We ran DFT (PBE) on CSi3 (Pmn21) (remark: without LO-TO splitting) and found that its maximum zone-center phonon frequency (no LO-TO splitting) is 721 cm^-1.

When rock salt GeSe (Fm-3m) (+3% biaxial strain in the (001) plane) is calculated with MACE-MPA-0 (machine-learned potential), the atomic volume is 24 Å³/atom. In the lab, unstrained GeSe (Pnma) shows a volume of 22.91 Å³/atom (diffraction).

When NbSSe (P3m1) is calculated with PBE+D3(BJ), the ΔEf is -1.0 eV atom⁻¹.

When Ni2PdPtSi4 (Pm) is calculated with DFT (r2SCAN), the D(EF) is 0.344 states/eV per atom.

We ran DFT-LDA on BaHfO6SnSr (Pmmm) (+0.8% uniaxial strain along [010]) and found that its electron effective mass is 0.35 mₑ.

When CSi7 (Amm2) (+1% uniaxial strain along [010]) is calculated with DFT (PBEsol), the a-axis lattice constant is 3.629 angstrom, the unit-cell edge length b is 7.439 angstrom, the lattice parameter c is 10.33 angstrom, the volumetric mass density is 2.485 g/cm3, the average nearest-neighbor distance is 2.145 angstrom and the minimum first-shell coordination distance d_min of C is 1.995 angstrom.

When Mg4N4V (P-43m) (spins alternating (001) planes) is calculated with DFT (PBEsol), the highest spin magnetic moment among all atomic sites is 0.840 μB and the energy relative to the solution obtained from ferromagnetic initial spins is 50.17 meV per V atom.

When H2LiN (I-4) is calculated with MACE-MPA-0+D3(BJ) (machine-learned potential), the atomic volume is 8 Å³/atom. Measurements on H2LiN (I-4) find a volume of 8.15 Å³/atom (diffraction).

When a two-dimensional crystal of Mo2SSe3 (+3% uniaxial strain along a shortest lattice vector) is calculated with GFN1-xTB (tight binding), the energy difference ΔE with respect to the unstrained lattice is 6.275 meV/atom and the uniaxial stress (tension positive) is 2.009 N/m.

We ran DFT (r2SCAN) on Cu4ScY3 (Im-3m) (+1.5% biaxial strain in the (001) plane) and found that its atomic volume is 20 Å³/atom.

When AlGaIn3P5 (Imm2) (+1.8% shear strain between [100] and [010]) is calculated with DFT (r2SCAN), the average nearest-neighbor distance is 2.451 angstrom, the minimum first-shell coordination distance d_min of P is 2.393 angstrom and the d_max from P to its first coordination shell is 2.542 angstrom.

We ran rev-vdW-DF2 on Mo3Se2Te6W (P3m1) (+3% uniaxial strain along [1-100], other dimensions held) and found that its electron effective mass is 0.79 mₑ.

When Ge5N8Si (F-43m) is calculated with PET-OMat-S (machine-learned potential), the bulk modulus K is 221 GPa.

When simple cubic Bi (Pm-3m) is calculated with DFT (PBEsol), the bulk modulus K is 55 GPa. When Bi (R-3m) is measured, the bulk modulus is 31.5 GPa (300 K).

We ran DFT-LDA on Al2PAs (R3m) (-0.5% uniaxial strain along [0001]) and found that its atomic volume is 21 Å³/atom.

We ran DFT (PBE) on O4PbSi (P21) and found that its ΔEf is -1.7 eV atom⁻¹.

We ran DFT (PBEsol) on Co6NbW (P-6m2) (+1.2% biaxial strain in the (0001) plane) and found that its perpendicular strain ε⊥ along the (0001) normal is -0.759 %.

We ran DFT (PBEsol) on Al2Ga4InN8Y (Pm) (+2.4% uniaxial strain along [100]) and found that its electron effective mass is 0.18 mₑ.

When HfO6Pb2Ru (P4/mmm) (at 3 GPa) is calculated with hybrid DFT (HSE06), the calculated band gap is 0.0 eV.

When L11 PtCu (R-3m) (+2% uniaxial strain along [0001]) is calculated with MEAM (force field), the atomic volume is 14 Å³/atom.

When AlAs5Ga4 (I-4) is calculated with GFN1-xTB (tight binding) (remark: without LO-TO splitting), the maximum zone-center phonon frequency (no LO-TO splitting) is 317 cm^-1.

When GeHfO8Si2 (Pmmm) is calculated with PET-OMAD-S (machine-learned potential), the atomic volume is 10 Å³/atom.

When SnGeTe2 (C2/m) (+1.5% biaxial strain in the (100) plane, other dimensions held) is calculated with DFT (PBE) (remark: doubtful: the gap is so narrow that the bands may be inverted), the reciprocal of the direction-averaged inverse hole effective mass is 0.095 mₑ.

When NTa (P63/mmc) is calculated with DFT (PBEsol), the volumetric mass density is 15.24 g/cm3, the average nearest-neighbor distance is 2.222 angstrom, the a-axis lattice constant is 2.891 angstrom, the lattice parameter c is 5.868 angstrom and the average distance from the Ta site to its 6 nearest neighbors is 2.222 angstrom. When NTa (P63/mmc) is measured, a = 3.048, c = 4.918 Å (diffraction). When NTa (hexagonal, P-62m) is measured, the density is 14.36 g/cm³ (theoretical (X-ray) density).

We ran optB88-vdW on GaInO3 (R3c) (+3% biaxial strain in the (0001) plane) and found that its reciprocal of the direction-averaged inverse hole effective mass is 1.770 mₑ.

We ran DFT (PBEsol) on As2In3Sb (P3m1) (+1.5% uniaxial strain along [11-20], other dimensions held) and found that its average nearest-neighbor distance is 2.673 angstrom, its minimum first-shell coordination distance d_min of Sb is 2.776 angstrom and its d_max from Sb to its first coordination shell is 2.830 angstrom.

When B1 NY is calculated with GW (G0W0 from PBE), the calculated minimum direct band gap is 1.093 eV. In the lab, NY (Fm-3m) shows a smallest direct gap of 1.45 eV (powder, optical absorption edge).

We ran DFT-LDA on MoSeTe (P-3m1) and found that its atomic volume is 22 Å³/atom.

We ran rev-vdW-DF2 on IMoSb (P-6m2) and found that its average DOS within approximately ±0.2 eV of the Fermi level is 1.086 states/eV per atom.

We ran PW91 on Co4MoNb (F-43m) (+1% uniaxial strain along [111]) and found that its average DOS within approximately ±0.2 eV of the Fermi level is 1.798 states/eV per atom.

When Hf2O6PbSn (Amm2) (+2% biaxial strain in the (010) plane) is calculated with GLLB-SC, the electron effective mass is 0.40 mₑ.

We ran AM05 on cubic double perovskite MgO6Sr2W (+3.6% biaxial strain in the (001) plane) and found that its energy difference ΔE with respect to the unstrained lattice is 23.83 meV/atom and its avg. in-plane stress (+ = tension) is 8.253 GPa.